At the r²SCAN level, Mg2Be4GaAl3N8 [P-3m1] shows a bulk modulus of 196 GPa.
At the r2SCAN+rVV10 level, NbMoTe3I [C2/m] shows an exfoliation energy of 19.8 meV/Å², a depth of a free layer's highest filled level below the vacuum's of 4.83 eV, a net moment of a free layer of 0 μB per nm², a calculated excess of a free layer's band gap over the crystal's of 0.00 eV and a step in the vacuum level across a free layer of 0.00 eV.
According to HSE, LaTiClF6 [Pnma] has a calculated band gap of 4.49 eV.
According to r²SCAN, NaLa12Sn2VO24 [P1] (remark: the magnetic order is undecided) has a largest atomic moment of 1.46 μB, a magnetisation of 0.04 T and a lead of parallel spins over the best other order of 0.0 meV per magnetic atom.
According to HSE06+D3, Rb2LiGaAs2 [Ibam] has a net magnetic moment of 0.00 μB per atom.
According to r2SCAN+rVV10, Al5As3Se3 [Pmc21] has a formation energy of -0.77 eV per atom.
At the r²SCAN level, BaSrSiO4 [P3] shows a formation energy of -3.23 eV per atom.
According to r²SCAN, NaTi9S16 [P-3m1] has a mean surface energy of the equilibrium shape of 0.29 J/m², a share of the equilibrium shape on its main form of face of 43 %, a flatness of the equilibrium shape of 2.42, an elongation of the equilibrium shape of 1, a sphericity of the equilibrium shape of 0.77 and a formation energy of a 5 nm particle of -1.526 eV per atom.
According to r²SCAN, the O self-interstitial in Cs3SbO4 [Pnma] has a binding energy of one added O atom of -0.79 eV, a volume that one added O atom takes up of 3.4 Å³ and a change of the cell's net moment with one O atom added of 0.00 μB.
At the r²SCAN level, Tl3LuIn2Se6 [C2/m] shows a bulk modulus of 45 GPa.
At the r²SCAN level, the Cu interstitial in Nb2Mo2O11 [P21/c] shows a volume that one added Cu atom takes up of 3.9 Å³ and a change of the cell's net moment with one Cu atom added of 0.00 μB.
According to r²SCAN, a (011) slab of VIr4Be3 [Pmmn] has a surface energy of 2.86 J/m².
At the r²SCAN level, rynersonite (CaTa2O6) shows a density of 7.40 g/cm³, an energy above competing phases of -29 meV/atom and a cohesive energy of 7.15 eV/atom.
At the r²SCAN level, Co4GeP3 [P21/m] shows a formation energy of -0.43 eV per atom.
According to r²SCAN, LuZr2TaPbC3 [P63mc] has an energy above competing phases of 12 meV/atom and a states at Fermi level of 0.29 per eV per atom.
At the r2SCAN+rVV10 level, a (105) slab of Th2GeSe [I41/amd] shows a surface energy of 1.31 J/m².
At the r²SCAN level, Fe2Pt [I41/amd] shows a largest atomic moment of 3.14 μB, a magnetisation of 1.85 T, a size of the spin polarisation at Fermi level of 60 % and a lead of parallel spins over the best other order of 78 meV per magnetic atom.
According to r²SCAN, Sc5Hf3N8 [R-3m] has a shear modulus of 184 GPa and a Young's modulus of 439 GPa.
At the r²SCAN level, Fe3Co4Ga [P4/mmm] shows a volume of 11.5 Å³ per atom.
At the r²SCAN level, a (110) slab of TaRh3Al2 [P4/mmm] shows a work function of 4.74 eV.
At the r2SCAN+U level, tetragonal spinel FeCr2O4 shows a volume of 10.6 Å³ per atom. Experimentally, FeCr2O4 (Fd-3m) has a volume of 10.50 Å³/atom (diffraction).
At the r2SCAN+rVV10 level, CsMg4P3 [P4/mmm] shows a volume of 24.8 Å³ per atom.
At the r2SCAN+rVV10 level, a (100) slab of AcS [Fm-3m] shows a work function of 1.81 eV.
According to r2SCAN+U, Y6V5SiO24 [I-4m2] has a formation energy of -3.20 eV per atom.